DFT results

Formula, Space group, System, Theory, Remark, Result, experiment
monoclinic RbSc5Te8, "C2/m, monoclinic", -, HSE06, -, enthalpy of formation -1.47 eV atom⁻¹, -
tetragonal PbHgTi2O6, "P42/nmc, tetragonal", -, "r2SCAN+rVV10 with the gap of HSE06, with independent particles", -, imaginary part of the film's refractive index at 633 nm 0.00; thin-film refractive index (n) at λ = 633 nm 2.81, -
cubic Tb2Ni2O7, "Fd-3m, cubic", "temperature: 300, grain: 50", Boltzmann equation in r2SCAN+U, -, "directionally averaged κL at 300 K (BTE, r2SCAN+U) 8.76 W m-1 K-1; lowest directional κL at 300 K (r2SCAN+U, phonon BTE) 8.76 W m-1 K-1; lattice thermal conductivity anisotropy κ_max/κ_min at 300 K (r2SCAN+U, BTE) 1.00; mean phonon Γ/ω at 300 K (r2SCAN+U BTE) 1.60 %; κC/(κP + κC) at T = 300 K (r2SCAN+U phonon BTE) 5.79 %; r2SCAN+U direction-averaged lattice thermal conductivity κL for 50 nm grains at 300 K 3.8 W m-1 K-1", -
monoclinic ordered Ge0.5Si0.5As, "Cm, monoclinic", -, r2SCAN+rVV10, -, calculated density 4.47 g cm⁻³; energy above the convex hull of competing phases 7 meV atom⁻¹; energy of cohesion 3.83 eV atom⁻¹, -
ZnBeSe2, P-4m2, -, TASK, -, computed energy difference ΔEg between the smallest direct and fundamental band gaps in TASK 0.05 eV, -
orthorhombic K2NaTeSe2Cl, "Amm2, orthorhombic", (1 0 2) surface, r2SCAN+rVV10, may be polar, surface energy per unit area 0.31 J m⁻², -
tetragonal Ta3Os, "P4/mmm, tetragonal", -, PBEsol, -, elastic shear modulus 113 GPa; Young's modulus 295 GPa, -
cubic Lu3HfN4, "Pm-3m, cubic", -, r2SCAN, -, bulk modulus 213 GPa, -
cubic AuAt, "F-43m, cubic", -, r2SCAN+rVV10, -, bulk modulus 42 GPa, -
cubic GaMo4Se4S4, "F-43m, cubic", -, "HSE06, on the structure from r2SCAN", -, clamped-ion dielectric permittivity ε(∞) 9.88, -
Hf5N4, P-3m1, -, "r2SCAN, for the best-conducting or the mean polarisation", above a zero of ε1 at 3.50 eV that is too damped to count, lowest plasmon energy (best-conducting or mean polarization) 18.63 eV, -
PdAl3O6H2, P-3m1, -, r2SCAN, -, calculated density 4.63 g cm⁻³; energy above the convex hull of competing phases 25 meV atom⁻¹; energy of cohesion 5.43 eV atom⁻¹; electronic DOS g(EF) 0.04 per eV per atom, -
rhombohedral SbAsSe3, "R3m, rhombohedral", -, r2SCAN+rVV10, -, net spin moment 0.00 μ_B/atom, -
HBO2, Pna21, -, r2SCAN, -, elastic shear modulus 72 GPa; Young's modulus 163 GPa, -
orthorhombic CsTlZnSiTe4, "Fdd2, orthorhombic", (0 0 1) surface, r2SCAN, -, surface energy per unit area 0.11 J m⁻², -
Lu6TcO12, R-3, -, r2SCAN, -, computed band gap 0.30 eV, -
tetragonal ScNb2C2N, "I4/mmm, tetragonal", spin-orbit: if heavy, r2SCAN with the coupling to phonons, -, "r2SCAN electronic specific heat coefficient γ, including any spin-orbit correction 6.14 mJ/(mol K²)", -
rhombohedral germanium selenide, "R-3m, rhombohedral", -, r2SCAN+D4, -, calculated density 5.25 g cm⁻³; energy above the convex hull of competing phases -7 meV atom⁻¹, "GeSe (orthorhombic, Pnma): density 5.56 g/cm³"
ScAsO4, Cmmm, -, r2SCAN, -, average volume per atom 10.6 Å^3/atom, -
monoclinic ordered Mg0.5Cd0.5Cl2, "P2/m, monoclinic", temperature: 300, HSE06+D3, -, HSE06 κph(300 K) along the crystallographic c axis from the Peierls–Boltzmann equation 1.30 W m-1 K-1, -
alpha-ruthenium tetraphosphide, -, -, r2SCAN, -, average volume per atom 15.5 Å^3/atom, RuP4 (P-1): volume 15.44 Å³/atom (diffraction)
monoclinic CuTa3O8, "P21/c, monoclinic", -, HSEsol, -, average volume per atom 11.5 Å^3/atom, -
double perovskite Ba2CoReO6, -, -, r2SCAN, -, magnetic polarization J 0.00 T, -
triclinic Sc15Ru20In4Ga, "P1, triclinic", -, r2SCAN, -, maximum local moment m_max 0.95 μB; magnetic polarization J 0.00 T; Fermi-level spin polarization magnitude 0.00 %; energy gain of the FM state over the most stable alternative spin configuration -10 meV per magnetic atom, -